{"formula": "tetragonal Lu2Si2O7", "sg": "P4_32_12, No. 96", "xc": "an estimate of Ce³⁺'s light (r²SCAN+U ΔSCF and a learned potential's force constants)", "estimated Stokes shift of the Ce³⁺ emission [eV]": 0.49, "estimated FWHM of each of the two Ce³⁺ emission bands at 300 K [meV]": 285}
{"formula": "monoclinic GdB2O4F", "sg": "P2_1/c, No. 14", "xc": "an estimate of Ce³⁺'s light (r²SCAN+U ΔSCF and a learned potential's force constants)", "estimated Stokes shift of the Ce³⁺ emission [eV]": 0.33, "estimated FWHM of each of the two Ce³⁺ emission bands at 300 K [meV]": 234}
{"formula": "tetragonal Rb2CaH4", "sg": "I4/mmm, No. 139", "xc": "an estimate of Ce³⁺'s light (PBEsol ΔSCF and a learned potential's force constants)", "estimated Stokes shift of the Ce³⁺ emission [eV]": 0.32, "estimated FWHM of each of the two Ce³⁺ emission bands at 300 K [meV]": 341}
{"formula": "tetragonal Sr2AlO3F", "sg": "P4/nmm, No. 129", "xc": "an estimate of Ce³⁺'s light (r²SCAN+U ΔSCF and a learned potential's force constants)", "estimated Stokes shift of the Ce³⁺ emission [eV]": 0.32, "estimated FWHM of each of the two Ce³⁺ emission bands at 300 K [meV]": 228}
{"formula": "RbSr(CO3)F", "sg": "P-6m2", "xc": "an estimate of Ce³⁺'s light (r²SCAN+U ΔSCF and a learned potential's force constants)", "estimated Stokes shift of the Ce³⁺ emission [eV]": 0.13, "estimated FWHM of each of the two Ce³⁺ emission bands at 300 K [meV]": 151}
{"formula": "orthorhombic Ca2PN3", "sg": "Cmce, No. 64", "xc": "an estimate of Ce³⁺'s light (PBEsol ΔSCF and a learned potential's force constants)", "estimated Stokes shift of the Ce³⁺ emission [eV]": 0.37, "estimated FWHM of each of the two Ce³⁺ emission bands at 300 K [meV]": 250}
{"formula": "Gd3GaO6", "sg": "Cmc21", "xc": "an estimate of Ce³⁺'s light (r²SCAN+U ΔSCF and a learned potential's force constants)", "estimated Stokes shift of the Ce³⁺ emission [eV]": 0.46, "estimated FWHM of each of the two Ce³⁺ emission bands at 300 K [meV]": 284}
{"formula": "orthorhombic CaAlO(BO3)", "sg": "Ccc2, No. 37", "xc": "an estimate of Ce³⁺'s light (r²SCAN+U ΔSCF and a learned potential's force constants)", "estimated Stokes shift of the Ce³⁺ emission [eV]": 0.23, "estimated FWHM of each of the two Ce³⁺ emission bands at 300 K [meV]": 196}
{"formula": "monoclinic Ca2P2S6", "sg": "P2_1/c, No. 14", "xc": "an estimate of Ce³⁺'s light (r²SCAN+U ΔSCF and a learned potential's force constants)", "estimated Stokes shift of the Ce³⁺ emission [eV]": 0.37, "estimated FWHM of each of the two Ce³⁺ emission bands at 300 K [meV]": 235}
{"formula": "monoclinic Ba2SiSe2S2", "sg": "P2_1/m, No. 11", "xc": "an estimate of Ce³⁺'s light (PBEsol ΔSCF and a learned potential's force constants)", "estimated Stokes shift of the Ce³⁺ emission [eV]": 0.31, "estimated FWHM of each of the two Ce³⁺ emission bands at 300 K [meV]": 215}
{"formula": "orthorhombic LaScO3", "sg": "Pnma", "xc": "an estimate of Ce³⁺'s light (r²SCAN+U ΔSCF and a learned potential's force constants)", "estimated Stokes shift of the Ce³⁺ emission [eV]": 0.54, "estimated FWHM of each of the two Ce³⁺ emission bands at 300 K [meV]": 291}
{"formula": "monoclinic Ba2Zn2ClF7", "sg": "P2_1/m, No. 11", "xc": "an estimate of Ce³⁺'s light (PBEsol ΔSCF and a learned potential's force constants)", "estimated Stokes shift of the Ce³⁺ emission [eV]": 0.13, "estimated FWHM of each of the two Ce³⁺ emission bands at 300 K [meV]": 141}